Calculated properties

At the PET-OMat-S (machine-learned potential) level, ordered Cd0.25Hg0.75S0.75Te0.25 [#160] shows an average volume per atom of 29.1 Å³/atom.
According to PBEsol, Sr2LaRuO6 [P4/mmm] (on the lattice of Sr2ScRuO6) has a calculated band-gap energy of 0.00 eV.
According to HSE06, intermetallic CuAuAgSn2 [#156] has an average volume per atom of 20.6 Å³/atom.
According to EAM (force field), Ta5Fe [P4/mmm] has an average volume per atom of 16.6 Å³/atom.
At the r2SCAN+rVV10 level, Co6HfZrTiSi6 [Fmm2] (remark: doubtful: it includes the strain energy of another functional's geometry) shows an E_form of -0.68 eV atom⁻¹.
At the r²SCAN level, strontium molybdate [#15] (in the HgMoO4 lattice) shows an electron band mass of 1.66 mₑ.
According to r²SCAN, scandium indium chromium oxide (ScInCr2O8) [#164] has an E_form of -2.09 eV atom⁻¹.
According to PBEsol, CsRbCd2SbP [P-3m1] has a calculated band-gap energy of 0.00 eV.
According to r²SCAN, Ca3InNSb2 [Immm] has an average volume per atom of 25.0 Å³/atom.
According to LDA, lutetium indium sulfide (LuInS3) [#36] (remark: doubtful: it includes the strain energy of another functional's geometry) has an E_form of -1.36 eV atom⁻¹.
According to LDA (VWN), TbPtSb [F-43m] has a net magnetization of 1.99 μ_B/atom.
At the CHGNet 0.3.0 (machine-learned potential) level, intermetallic Fe6GaTl [#123] (biaxially strained by +0.75% in the (001) plane) (remark: doubtful: it relaxed to a cell whose proportions differ from the given one's by over 8%) shows an average volume per atom of 13.4 Å³/atom.
At the HSE06 level, intermetallic TaMo [#227] shows a νH of 0.411, a speed of sound (longitudinal, polycrystalline) of 4.713 km s⁻¹, a transverse sound velocity vt of the polycrystalline aggregate of 1.835 km s⁻¹ and a Debye temperature from elastic constants of 243.2 K.
At the PBEsol level, intermetallic Ag2Zn5Al [#55] (biaxially strained by +1% in the (010) plane) (remark: doubtful) shows an E(ε) − E(0) of 0.926 meV per atom.
At the PBEsol level, Al6SbAs5 [R3] shows an electron band mass of 0.14 mₑ.
According to r²SCAN, ordered Hf1.5Ti0.5Pt3 [#38] has an E_form of -1.15 eV atom⁻¹.
According to r²SCAN, ordered Al0.5Ga0.5 [#166] (biaxially strained by -1% in the (0001) plane) has a lattice constant a of 2.901 angstrom and a distance from gallium to the furthest atom in its first coordination sphere of 2.901 angstrom.
At the HSE06 level, cesium rubidium cadmium fluoride (CsRb2CdF5) [#71] (-2.25% (100) biaxial strain, out-of-plane dimension fixed) shows an avg. NN distance rNN of 2.439 angstrom, a distance from rubidium to the closest atom in its first coordination shell of 2.679 angstrom and a distance from rubidium to the furthest atom in its first coordination sphere of 2.924 angstrom.
According to GW (G0W0@r2SCAN), ordered Mg0.25Cd0.75S [#160] has a calculated band-gap energy of 2.59 eV.
According to HSE06, zirconium tin sulfide (ZrSnS4) [#44] has a calculated band-gap energy of 1.73 eV.
At the PBEsol level, Pt6In2SnSb [P-6m2] shows an electronic DOS in a window of about ±0.2 eV centered on the Fermi energy of 0.451 states/eV per atom.
At the MACE-MPA-0 (machine-learned potential) level, molybdenum nickel antimonide (MoNi9Sb2) [#123] (remark: without LO-TO splitting) shows a highest phonon wavenumber at q = 0 (without LO–TO splitting) of 218 cm^-1.
According to PET-OMat-S (machine-learned potential), intermetallic MnFe3PtNi3 [#115] has a compression modulus of 228 GPa.
According to PBEsol, iron aluminum nitride (Fe7AlN2) [#123] has a net magnetization of 0.97 μ_B/atom.
At the PBEsol level, RbAuF4 [P4/mmm] (at 10 GPa) shows an average volume per atom of 16.6 Å³/atom. Experimentally, RbAuF4 (I4/mcm) at ambient pressure has a volume of 18.86 Å³/atom (diffraction).
According to r²SCAN, hafnium oxysulfide [#198] has a lowest zone-centre optic mode frequency (negative when imaginary) of 107.6 cm^-1, a direction-averaged optical dielectric constant of 6.531, a long-wavelength index of refraction (isotropic average) of 2.556 and a linear birefringence (e-ray index minus o-ray index) of 0.000.
According to MACE-MPA-0 (machine-learned potential), zirconium niobium chromium nitride (Zr2Nb3CrN6) [#156] has an E_form of -1.13 eV atom⁻¹.
According to r²SCAN, TiVCr2N4 [Pm] has a net magnetization of 0.87 μ_B/atom.
According to r²SCAN, intermetallic Ta3Ru [#223] has an average volume per atom of 17.0 Å³/atom.
According to LMBJ, Cd4SSeTe2 [P-4m2] has an electron band mass of 0.17 mₑ.
According to optPBE-vdW, Ni3AuCu2Sn2 [Amm2] has an electronic DOS in a window of about ±0.2 eV centered on the Fermi energy of 0.552 states/eV per atom.
At the LDA level, intermetallic NbCo4Ag5 [#123] shows a net magnetization of 0.66 μ_B/atom.